Simulation summary

* AgAl [Cmmm]: CHGNet 0.3.0 (machine-learned potential) V/N 17.1 Å^3/atom [experiment: AgAl (R-3m): volume = 17.18 Å³/atom (diffraction)]
* Mg4SSeTe2 [P-42m], (001) plane strained biaxially by +1%: HSE06@PBE calculated band gap 2.62 eV
* cubic BaTiO3 [Pm-3m], uniaxial strain ∥ [110]: +1.5%: WC harmonic mean of the directional hole effective masses 1.119 mₑ, elastic strain energy 2.533 meV/atom, stress along the uniaxial loading direction (positive for tension) 4.285 GPa
* Hg4S2SeTe [P3m1], P3m1-ordered, unlike-pair fraction 30%: MACE-MPA-0 (machine-learned potential) formation enthalpy -0.14 eV per atom
* 2H-SiC [P63mc], started as wurtzite: GFN1-xTB (tight binding) vL (polycrystal) 11.37 km s⁻¹, S-wave velocity of the polycrystalline material 6.721 km s⁻¹, Debye characteristic temperature from elastic data 987.4 K [experiment: SiC (3C, F-43m): Debye temperature = 1200 K (quoted as acoustic-phonon Debye temperature, approximate); SiC (phase not stated): longitudinal speed of sound = 12099 m/s (ceramic), transverse speed of sound = 7.6 km/s (macroscopically isotropic)]
* Mo2Si3C5 [P3m1]: MACE-MPA-0 (machine-learned potential) lowest zone-center optical phonon frequency (negative if imaginary) 72.16 cm-1
* K2RuCl3Br3 [R3m], (0001) plane strained biaxially by +2%: DFT (PBE) calculated band gap 0.00 eV
* NiCu [P63/mmc]: DFT (PBEsol) V/N 10.7 Å^3/atom
* CuInGeS4 [I-4], (001) plane strained biaxially by +1.2%: DFT (PBE) unit cell dimension a 5.697 Å, cell length c 10.09 Å, density 3.847 g/cm³, mean distance to the closest neighbouring atom 2.309 Å, shortest In–neighbor distance in the first coordination shell 2.517 Å, longest In bond length in the first coordination shell 2.517 Å [experiment: unstrained CuInGeS4 (tetragonal): density = 4.09 g/cm³ (calculated from X-ray cell)]
* sinoite (Si2N2O), ε_biax = -2.4% in the (001) plane, all other strains zero: PBEsol+D3(BJ) electron band mass 0.45 mₑ
* RbKCd2F6 [Fm-3m]: MACE-MPA-0+D3(BJ) (machine-learned potential) V/N 17.8 Å^3/atom
* CsCd4As3 [P4/mmm]: PET-MAD-S 1.6 (machine-learned potential) lowest zone-center optical phonon frequency (negative if imaginary) 40.25 cm-1
* RhCo2Ni [P3m1]: DFT (PBE) density of states N(E) averaged over approximately EF ± 0.2 eV 1.124 states/eV per atom, mean Fermi velocity ⟨vF⟩ 2.903 10⁵ m/s, spin polarization near EF -47.93 %, largest single-site spin moment (m_max) 1.773 μ_B, isotropically averaged Drude plasma energy 5.711 eV, intraband plasma energy for polarisation parallel to the basal plane 6.205 eV
* Mo4Se4TeS3 [Cm], uniaxial strain ∥ [100]: +2%: GFN1-xTB (tight binding) calculated band gap 1.15 eV
* LaLuO3 [P3m1]: GW (G0W0 from PBE) (remark: doubtful) calculated minimum direct energy gap 5.371 eV [experiment: LaLuO3 (perovskite, Pnma): optical gap = 5.6 eV]
* low quartz (SiO2): DFT-LDA calculated minimum direct energy gap 6.021 eV [experiment: SiO2 (P42/mnm): optical gap = 8.75 eV (single crystal, 290 K, optical absorption threshold)]